DFT results

Task: estimate the DFT (PBE) result for monoclinic SbTeI (C2/m).
Answer: formation enthalpy -0.23 eV per atom
Measurements on SbTeI (C2/m) find a formation enthalpy of -55.9 kJ/mol (at 298 K, by electromotive force measurements).

Task: estimate the PET-OMat (a learned potential that was trained on PBE), at its own relaxed structure and not DFT's result for orthorhombic Co2Si (Pnma).
Answer: formation enthalpy -0.46 eV per atom
As measured, Co2Si (Pnma) has a formation enthalpy of -115.9 kJ/mol, or -0.4004 eV/atom (298 K).

Task: estimate the DFT (PBEsol) result for delafossite CuAlO2 (R-3m).
Answer: formation enthalpy -2.11 eV per atom

Task: estimate the PBE+D3 result for full-Heusler Ni2TiIn.
Answer: formation enthalpy -0.38 eV per atom
Experiment gives it a formation enthalpy of -114 kJ/mol (298 K, direct reaction calorimetry).

Q: What does DFT-LDA give for tetragonal CuFeSe2 (P-42m)?
A: The formation enthalpy is -0.20 eV per atom.

Q: What does hybrid DFT (HSE06) give for α-Al2O3?
A: The formation enthalpy is -3.14 eV per atom.
Experimentally, it has a formation enthalpy of -1675.7 kJ/mol (corundum, single crystal, 298.15 K, combustion calorimetry).

Q: What does optB88-vdW give for Tl2BiP2S7 (C2/c)?
A: The formation enthalpy is -0.42 eV per atom.

Task: estimate the DFT (PBEsol) result for ZnAl2O4 spinel.
Answer: formation enthalpy -2.69 eV per atom
Experimentally, it has a formation enthalpy of -3.058 eV/atom (gahnite, 298 K).

Task: estimate the r²SCAN+rVV10 result for MgNb2O6 (Pbcn).
Answer: formation enthalpy -3.04 eV per atom
Experiment gives it a formation enthalpy of -2576 kJ/mol (powder, DSC heat of reaction of MgO with Nb2O5).

Q: What does r²SCAN+D4 give for orthorhombic SiS2?
A: The formation enthalpy is -0.75 eV per atom.
Experimentally, it has a formation enthalpy of -0.8658 eV/atom (298 K).

Q: What does SCAN give for monoclinic Na2In2GeS6 (Cc)?
A: The formation enthalpy is -0.91 eV per atom.

Task: estimate the DFT (PBE) result for forsterite (Mg2SiO4) (Pnma).
Answer: formation enthalpy -2.80 eV per atom
When it is measured, the formation enthalpy is -2174 kJ/mol, or -3.2189 eV/atom (298 K).